{"formula": "Mo2NiMnO8", "sg": "C2/m", "xc": "DFT-r2SCAN", "largest local spin magnetic moment μ_spin [μ_B]": 4.450}
{"formula": "MoZrN2", "sg": "P-3m1", "case": "+2% biaxial strain in the (11-20) plane", "xc": "SevenNet-l3i5 (machine-learned potential)", "volume [Å3/atom]": 11.6}
{"formula": "FeCsS2", "sg": "Immm", "case": "-3% biaxial strain in the (001) plane", "xc": "DFT-PBE", "theoretical minimum direct energy gap [eV]": 0.976}
{"formula": "GaSc3O6", "sg": "R3", "case": "at 10 GPa", "xc": "DFT-PBEsol", "relative volume change [%]": -5.684}
{"formula": "Cu7Ag2NiPt2", "sg": "Pmm2", "case": "+2% biaxial strain in the (001) plane", "xc": "SevenNet-l3i5 (machine-learned potential)", "volume [Å3/atom]": 13.7}
{"formula": "MnP-type NiSi", "sg": "Pnma", "measured": "volume = 12.09 Å³/atom (diffraction)", "xc": "GFN1-xTB (tight binding)", "remark": "doubtful: it relaxed to a cell whose proportions differ from the given one's by over 8%", "volume [Å3/atom]": 13.9}
{"formula": "Sn2CdMgO4", "sg": "P4mm", "xc": "DFT-PBE", "remark": "doubtful: it includes the strain energy of another functional's geometry", "enthalpy of formation [eV per atom]": -1.29}
{"formula": "AlAgO2", "sg": "R3m", "measured": "AlAgO2 (P63/mmc): volume = 11.09 Å³/atom (diffraction)", "xc": "DFT-PBE", "volume [Å3/atom]": 11.1}